D022-TiGa3 (I4/mmm): theory against experiment

Lattice constant a. Calculations give 3.746 Å with DFT (PBEsol) and 3.803 Å with DFT (PBE). Measurements give 3.789 Å (diffraction), 3.79 Å (TiAl3 type (DO22)) and 3.795 Å (diffraction).

Lattice constant c. Calculations give 8.818 Å with DFT (PBE) and 8.677 Å with DFT (PBEsol). Experiment gives 8.734 Å (D022) and 8.748 Å (diffraction).

Volume. Calculations give 15.28 Å³/atom with r2SCAN+rVV10, 15.44 Å³/atom with PET-MAD-S 1.6 (machine-learned potential), 15.9 Å³/atom with PET-OMat-S (machine-learned potential), 14.74 Å³/atom with DFT-LDA, 15.92 Å³/atom with PBE+SOC, 16 Å³/atom with CHGNet 0.3.0 (machine-learned potential), 15.22 Å³/atom with PET-OMAD-S (machine-learned potential), 15.93 Å³/atom with DFT (PBE), 15.59 Å³/atom with rev-vdW-DF2, 15.44 Å³/atom with r2SCAN meta-GGA, 15.61 Å³/atom with MACE-MPA-0 (machine-learned potential), 15.21 Å³/atom with DFT (PBEsol), 15.95 Å³/atom with SevenNet-l3i5 (machine-learned potential) and 16.18 Å³/atom with optB88-vdW. Experiment gives 15.75 Å³/atom (diffraction) and 15.67 Å³/atom (diffraction).